First-principles data

With HSE06, we obtain for Ga₄AlAs₃Sb₂ (Imm2) an atomic volume of 25 Å^3/atom.
Calculations on C₁₂H₄I₄Te₂S₄ (P-1) with r²SCAN+D3(BJ) yield an atomic volume of 20 Å^3/atom.
Calculations on BaSeP₂O₈ (C2/m) with HSE06 yield an atomic volume of 14 Å^3/atom.
With SOGGA, we obtain for ZnSiO₃ (Amm2) an atomic volume of 13 Å^3/atom. Experimentally, ZnSiO3 (C2/c) has a volume of 11.05 Å³/atom (diffraction).